First-principles data

In experiments on Ca2(HF)2(AsF6)(HF2)2F (P4322), the volume is 11.20 Å³/atom (diffraction). With r2SCAN meta-GGA, we obtain for Ca₂(HF)₂(AsF₆)(HF₂)₂F (space group P4₃22) a volume of 11.2 Å³/atom.